Simulation summary

Crystal; Symmetry; expt.; Functional; Cell volume per atom [Å^3/atom]
Ag2SbTeS4; C2/c; -; r2SCAN; 22
ZrAu₂; I4/mmm; -; r2SCAN; 19
TiTaCo; Fmmm; -; r2SCAN; 15
Au₄GaBi₂Sb; P2/m; -; r2SCAN; 23
C₁₀H₂₂I₂N₁₀NiS₂; P1̄; volume = 11.68 Å³/atom (293 K, diffraction); r2SCAN+rVV10; 11
Mn₂Rh₃Ir₃; Pmmm; -; r2SCAN; 14
TlCaUBr₆; P3̄1c; -; r2SCAN+U; 39
Li₂PbSnBr₆; R3; -; r2SCAN+rVV10; 29
Ca₂Pd₃InGe₄; P4̄m2; -; r2SCAN; 20
CaLaMnRuO₆; Pc; -; r2SCAN+U; 12
FeB₁₂H₁₂; P1̄; -; r2SCAN+rVV10; 9
La₃Pt₄; R3̄; -; r2SCAN; 23
ScCuP₂; Fmm2; -; r2SCAN; 15
Sc₄BSeS₂; I4̄m2; -; r2SCAN; 18
AgAlO2; I-42d; AgAlO2 (P63/mmc): volume = 11.09 Å³/atom (diffraction); r2SCAN; 13
MnFeCoAl; F4̄3m; -; r2SCAN; 12
Pd₅Cu₂Ag₅; C2/m; -; r2SCAN; 15
GeSbS; C2/m; -; r2SCAN+rVV10; 26
YbFeOSe; P6₃mc; -; r2SCAN; 18
C7H14Cl2N4O2Zn; P-1; -; r2SCAN+rVV10; 10
Ca₈Pd₂Sn; C2/m; -; r2SCAN; 31
C₂₁H₁₅BrO; P1̄; -; r2SCAN+rVV10; 10
Sc₂Cu₂In; P4₂/mnm; -; r2SCAN; 18
PtHg₄Cl₂; I4/mmm; -; r2SCAN+rVV10; 28